Calculated properties

Calculations on ordered Mg<sub>0.25</sub>Zn<sub>0.75</sub>S (P-4m2) with r2SCAN (remark: without LO-TO splitting) yield a top optical phonon of 404 cm⁻¹.
Calculations on ordered Mg<sub>0.25</sub>Cd<sub>0.25</sub>Zn<sub>0.5</sub>O (I-4m2) with PBEsol (remark: without LO-TO splitting) yield a top optical phonon of 508 cm⁻¹.
With HSE06, we obtain for Mg<sub>5</sub>Ba<sub>3</sub>Ge<sub>4</sub> (P-43m) a calculated band gap of 0.00 eV.
With r2SCAN, we obtain for NbMg<sub>5</sub>O<sub>6</sub> (C2/m) an energy of formation of -2.49 eV per atom.
With PBEsol, we obtain for PdPt<sub>3</sub> (Cmmm) a density of states within about 0.2 eV of the Fermi level of 1.831 states/eV per atom, a mean Fermi velocity of 3.304 10⁵ m/s, a Drude plasma energy (mean over directions) of 7.776 eV and a resistivity times mean free path, ρλ (mean over directions) of 4.020 10⁻¹⁶ Ω m².
With CAM-B3LYP, we obtain for ordered Sn<sub>0.1</sub>Si<sub>0.9</sub> (Imm2) a calculated smallest direct gap of 3.700 eV.
With r2SCAN+D4, we obtain for ordered Mg<sub>0.5</sub>Zn<sub>0.5</sub>KH<sub>3</sub> (Fm-3m) a mean electronic relative permittivity of 4.029, a long-wavelength refractive index (mean over directions) of 2.007 and a birefringence (extraordinary less ordinary index) of 0.000.
Calculations on Ta<sub>2</sub>SrK<sub>2</sub>O<sub>7</sub> (I4/mmm) (under 9 GPa pressure) with DSH yield a calculated band gap of 5.12 eV. Experiment gives Ta2SrK2O7 (I4/mmm) an optical gap of 3.8 eV (roughly, at an unstated temperature, by diffuse reflectance, on a powder).
Calculations on Bi<sub>3</sub>Ga<sub>2</sub>In (I-4m2) with r2SCAN (remark: without LO-TO splitting) yield a top optical phonon of 186 cm⁻¹.
Calculations on Cu<sub>2</sub>Pd (C2/m) (under 4 GPa pressure) with PET-OMat-S (machine-learned potential) yield a lowest optical phonon at the zone centre (negative if imaginary) of 110.2 cm⁻¹.
Calculations on Ca<sub>5</sub>OSe<sub>4</sub> (I-4m2) (lattice parameters set to Cd<sub>5</sub>OSe<sub>4</sub> values) with PBEsol (remark: without LO-TO splitting) yield a top optical phonon of 526 cm⁻¹.
Calculations on CoHf<sub>2</sub> (I4/mcm) with SCAN+rVV10 yield a density of states within about 0.2 eV of the Fermi level of 0.922 states/eV per atom.
With r2SCAN, we obtain for NiCoZrSi<sub>2</sub> (I-4m2) (under uniaxial strain of -2% in the [001] direction) (remark: without LO-TO splitting) a top optical phonon of 515 cm⁻¹.
With r2SCAN, we obtain for wolframite-type scandium orthotantalate (P2/c) (under uniaxial strain of -2% in the [010] direction) a lowest optical phonon at the zone centre (negative if imaginary) of 116.1 cm⁻¹, a mean electronic relative permittivity of 4.679 and a long-wavelength refractive index (mean over directions) of 2.163.
With r2SCAN+SOC, we obtain for Y4In3GaSe2 (Pm) a calculated band gap of 0.00 eV.
With r2SCAN, we obtain for ordered Cd<sub>2</sub>Sn<sub>0.5</sub>Si<sub>0.5</sub>O<sub>4</sub> (P2/m) a volume of 11.8 Å³ per atom.